Simulation summary

Crystal & Space group & Case & experiment & Method & Theoretical band gap [eV] \\
\hline
Rb3HCl2 & P-3m1 & (11-20) surface, 9.0 Å film & - & HSE12 & 3.85 \\
PdAl$_3$ intermetallic & Pnma, no. 62 & - & - & DFT-PBEsol & 0.00 \\
NbWMo$_4$ intermetallic & Cmm2, no. 35 & (010) surface plane, 8.9 Å thick & - & DFT-PBEsol & 0.00 \\
CaMg4Pd2 & P42/mnm & (001) surface, 4.4 Å film & - & DFT-PBEsol & 0.00 \\
Nb$_8$Pt intermetallic & - & (110) slab, thickness of about 14 Å, with substitution of the outermost Nb by Mo & - & DFT-PBEsol & 0.00 \\
ZnV$_2$O$_6$ (zinc vanadium oxide) & Amm2, no. 38 & - & ZnV2O6 (C2/m): band gap 2.09 eV (powder, diffuse reflectance) & HISS & 4.10 \\
Mg$_4$Au$_3$In intermetallic & R-3m, no. 166 & (10-10) surface plane, 4.1 Å thick & - & HISS & 0.00 \\
Sn$_2$AsTe(11-20) surface & R3m, no. 160 & 6.1 Å thick & - & r2SCAN+rVV10 & 0.00 \\
SrPdMnGe$_2$ (strontium palladium manganese germanide) & I-4m2, no. 119 & (100) surface plane, 8.5 Å thick & - & DFT-HSE06 & 0.00 \\
vacancy-ordered double perovskite Rb$_2$ZrCl$_6$(111) surface & Fm-3m, no. 225 & 11.7 Å thick & - & DFT (LDA) & 3.50 \\
Ba3Ag2Zn4 & C2/m & (001) surface, 8.9 Å film & - & DFT-r2SCAN & 0.00 \\
Ba$_6$Pt$_2$Au intermetallic & P-31m, no. 162 & (10-10) surface plane, 6.8 Å thick & - & DFT-r2SCAN & 0.00 \\
Y2Ni2Se & R-3m & (11-20) surface, 7.8 Å film & - & DFT-r2SCAN & 0.00 \\
Sc$_5$Ru$_4$Au intermetallic & P4/mmm, no. 123 & (110) surface plane, 6.8 Å thick & - & DFT-HSE06 & 0.00 \\
KSnF$_3$ (potassium tin fluoride) & R-3, no. 148 & (10-11) surface plane, 16.0 Å thick & - & DFT-HSE06 & 4.68 \\
AuAg$_2$In$_2$ intermetallic & Fmm2, no. 42 & - & - & DFT-HSE06 & 0.00 \\